Simulation summary

[DD-r²SCANH with spin-orbit coupling] YThTeBr5 in #6: calculated E_gap = 2.97 eV
[r²SCAN+rVV10] HfVF6 in #225: V/N = 16.6 Å^3/atom; vs observed: volume = 16.25 Å³/atom (diffraction)
[r²SCAN+rVV10] BiBeCl5 in C2/m: ΔEf = -1.35 eV per atom
[DFT-HSE06] CsHg2Br5 in #140: calculated min. direct gap = 2.96 eV
[DD-r²SCANH with spin-orbit coupling] Cs2PoO3 in P63: calculated E_gap = 6.25 eV
[DFT-PBE] gamma-Ga in #63: theoretical density = 6.02 g cm⁻³, decomposition energy ΔEd (compound minus competing phases) = 23 meV atom⁻¹, atomization energy per atom = 2.60 eV per atom, D(EF) = 0.374 per eV per atom; vs observed: Ga (Cmce): cohesive energy = 2.87 eV per atom (heat of atomization); Ga (alpha (A11), Cmce): density = 5.91 g/cm³
[r²SCAN+U] SrFe2O4 in #65: V/N = 12.7 Å^3/atom; vs observed: SrFe2O4 (P21/c): volume = 14.32 Å³/atom (diffraction)
[DFT-HSE06] Li2MgSi in P-43m: calculated min. direct gap = 0.60 eV, theoretical density = 1.73 g cm⁻³, decomposition energy ΔEd (compound minus competing phases) = -23 meV atom⁻¹
[HSEsol] RbLaSe2 in #166: calculated min. direct gap = 3.30 eV, theoretical density = 4.79 g cm⁻³, decomposition energy ΔEd (compound minus competing phases) = -130 meV atom⁻¹
[DD-r²SCANH with spin-orbit coupling] K2PtBr4 in #123: DD-r²SCANH Eg(min. direct) − Eg(fundamental) = 0.00 eV
[DFT-PBE] SrMo2P2 in I4/mmm: theoretical density = 5.74 g cm⁻³, decomposition energy ΔEd (compound minus competing phases) = 94 meV atom⁻¹, atomization energy per atom = 4.87 eV per atom, D(EF) = 0.64 per eV per atom
[DFT-r2SCAN] K4MgTe3O12 in R-3m: theoretical density = 4.36 g cm⁻³, decomposition energy ΔEd (compound minus competing phases) = 29 meV atom⁻¹, atomization energy per atom = 3.89 eV per atom
[DFT-r2SCAN] Lu4C3 in #220: V/N = 15.6 Å^3/atom
[DFT-r2SCAN] U2Si in #63: max. atomic moment = 1.31 Bohr magnetons, net magnetization = 0.02 T, Fermi-level spin polarization magnitude = 24 %
[r²SCAN with independent particles and HSE06's gap] Ba2LaInSe5 in #36, gap: HSE06, wavelength: 589, thickness: 500: independent-particle electronic dielectric constant = 5.96
[DFT-r2SCAN] BaNi(CO3)2 in R-3: ΔEf = -1.89 eV per atom
[r²SCAN+rVV10] Ag2AuI3 in #36: shear modulus μ = 5 GPa, E = 15 GPa
[DFT-r2SCAN] PrPt6B2 in #191: theoretical density = 15.30 g cm⁻³, decomposition energy ΔEd (compound minus competing phases) = 457 meV atom⁻¹, D(EF) = 0.72 per eV per atom
[r²SCANh] CaMgSn2P4 in I-4: ΔEf = -0.48 eV per atom
[DFT-PBE] Ag2SmO4 in #88: V/N = 13.4 Å^3/atom
[DFT-PBE] Na4Ni2Mn3O10 in #5: V/N = 10.7 Å^3/atom
[r²SCAN+rVV10] Ba(OH)2·H2O in Pmc21: ΔEf = -1.66 eV per atom; vs observed: Ba(OH)2(H2O) (phase not stated): formation enthalpy = -298.4 kcal/mol (298 K)
[DFT-r2SCAN] Ba3Bi2TeO9 in #165: theoretical density = 7.39 g cm⁻³, decomposition energy ΔEd (compound minus competing phases) = -4 meV atom⁻¹, atomization energy per atom = 4.67 eV per atom
[DFT-r2SCAN] NaAu2 in #194: shear modulus μ = 24 GPa, E = 67 GPa